Computed values

rhombohedral ClOY by optPBE-vdW => mean atomic volume 20 Å3/atom [measured: ClOY (P4/nmm): volume 16.75 Å³/atom (diffraction)]
ordered Hg0.2Zn0.8S (I-4) by r²SCAN (remark: without LO-TO splitting) => highest-frequency Γ mode without LO–TO splitting 326 cm^-1